Calculated properties

When PtCo$_{3}$Ge$_{2}$ (P-6m2, no. 187) is calculated with r²SCAN, the calculated band gap is 0.0 eV. When URhAl (P-62m) (+0.75% uniaxial strain along [0001]) is calculated with TM, the calculated band gap is 0.0 eV. When unstrained URhAl (P-62m) is measured, the band gap is 0 eV (a metal, no gap). When SrNi$_{2}$Sb$_{2}$ (I4/mmm, no. 139) is calculated with HSE06, the calculated band gap is 0.0 eV. We ran M06 on Al$_{2}$SSe$_{2}$ (I4$_{1}$md, no. 109) and found that its calculated band gap is 4.2 eV. We ran LDA on MoNb$_{6}$Au (Amm2, no. 38) and found that its calculated band gap is 0.0 eV. When CeFe2In3 (P6/mmm, No. 191) is calculated with LDA (remark: doubtful), the calculated band gap is 0.0 eV. When Cd$_{2}$Pb$_{4}$Se$_{3}$S$_{3}$ (P1, no. 1) is calculated with HSE06, the calculated band gap is 1.5 eV. We ran PBEsol on RbCrTeO$_{6}$ (P312, no. 149) and found that its calculated band gap is 0.3 eV.